compound, symmetry, system, functional, result, experiment
orthorhombic Ga8PAs6Sb, Pmm2, -, GGA-PBEsol, volumetric mass density 5.230 g/cc; mean nearest-neighbour distance 2.437 Å; lattice constant a 8.058 Å; cell parameter along the b axis 8.061 Å; unit-cell edge length c 5.670 Å; ⟨d⟩ from the Ga site to its 4 NNs 2.465 Å, -
tetragonal NaBaInP2, P-4m2, -, GGA-PBEsol, volumetric mass density 3.361 g/cc; mean nearest-neighbour distance 2.971 Å; lattice constant a 5.004 Å; unit-cell edge length c 6.651 Å; ⟨d⟩ from the Na site to its 6 NNs 3.150 Å, -
BAl7N8, P3m1, -, GGA-PBE, volumetric mass density 3.204 g/cc; mean nearest-neighbour distance 1.835 Å; lattice constant a 3.073 Å; unit-cell edge length c 19.75 Å; ⟨d⟩ from the B site to its 4 NNs 1.765 Å, -
cubic SrCdDySbO6, F-43m, -, GGA-PBE, volumetric mass density 6.642 g/cc; mean nearest-neighbour distance 2.201 Å; lattice constant a 8.341 Å; ⟨d⟩ from the Cd site to its 12 NNs 2.950 Å, -
tetragonal Hf2Ni, I4/mcm, -, r²SCAN, volumetric mass density 13.05 g/cc; mean nearest-neighbour distance 2.678 Å; lattice constant a 6.361 Å; unit-cell edge length c 5.229 Å; ⟨d⟩ from the Hf site to its 15 NNs 3.115 Å, "a = 6.405, c = 5.252 Å (diffraction)"
Ni (nickel), -, -, GGA-PBE, volumetric mass density 8.963 g/cc; mean nearest-neighbour distance 2.487 Å; lattice constant a 3.517 Å; ⟨d⟩ from the Ni site to its 12 NNs 2.487 Å, "density = 8.9 g/cm³ (fibre), a = 3.52 Å (fcc, 298 K)"
rhombohedral InB4As5, R3m, -, rev-vdW-DF2, volumetric mass density 5.280 g/cc; mean nearest-neighbour distance 2.139 Å; lattice constant a 3.344 Å; unit-cell edge length c 51.88 Å; avg. 1NN shell distance (As site) 2.065 Å, -
orthorhombic NbRe5, Cmmm, -, DFT-LDA, volumetric mass density 18.99 g/cc; mean nearest-neighbour distance 2.669 Å; lattice constant a 3.100 Å; cell parameter along the b axis 13.16 Å; unit-cell edge length c 4.387 Å; ⟨d⟩ from the Re site to its 8 NNs 2.685 Å, -
monoclinic AsSb3, Cm, -, rVV10, volumetric mass density 5.862 g/cc; mean nearest-neighbour distance 2.780 Å; lattice constant a 12.14 Å; cell parameter along the b axis 4.228 Å; unit-cell edge length c 4.866 Å; lattice parameter β (conventional cell) 92.71 deg, -
rutile hafnium oxide, -, under 9 GPa pressure, r²SCAN, volumetric mass density 9.742 g/cc; mean nearest-neighbour distance 2.047 Å; shortest interatomic distance involving Hf 2.047 Å, HfO2 (phase not stated) at ambient pressure: density = 10.1 g/cm³
rhombohedral PbZnSeTe, R3m, -, GGA-PBEsol, volumetric mass density 6.024 g/cc; mean nearest-neighbour distance 2.626 Å; lattice constant a 4.332 Å; unit-cell edge length c 24.38 Å; ⟨d⟩ from the Pb site to its 4 NNs 3.002 Å, -
PdAuGe2, Pmn21, -, GGA-PBE, volumetric mass density 10.29 g/cc; mean nearest-neighbour distance 2.586 Å; lattice constant a 3.886 Å; cell parameter along the b axis 5.794 Å; unit-cell edge length c 6.432 Å; ⟨d⟩ from the Pd site to its 10 NNs 2.832 Å, -
cubic CaCuH3, Pm-3m, -, GGA-PBEsol, volumetric mass density 3.921 g/cc; mean nearest-neighbour distance 1.928 Å; lattice constant a 3.561 Å; ⟨d⟩ from the Cu site to its 6 NNs 1.781 Å, -
tetragonal HgBiAlTe4, I-4, -, GGA-PBEsol, volumetric mass density 6.560 g/cc; mean nearest-neighbour distance 2.730 Å; lattice constant a 6.200 Å; unit-cell edge length c 12.47 Å; ⟨d⟩ from the Bi site to its 4 NNs 3.033 Å, -
BiS, Fm-3m, -, GGA-PBE, volumetric mass density 7.624 g/cc; mean nearest-neighbour distance 2.972 Å; lattice constant a 5.944 Å; ⟨d⟩ from the Bi site to its 6 NNs 2.972 Å, BiS (phase not stated): density = 7.7 g/cm³
rhombohedral CdCuO2, R3m, -, GGA-PBE, volumetric mass density 6.068 g/cc; mean nearest-neighbour distance 2.039 Å; lattice constant a 3.407 Å; unit-cell edge length c 16.98 Å; ⟨d⟩ from the Cu site to its 4 NNs 2.016 Å, -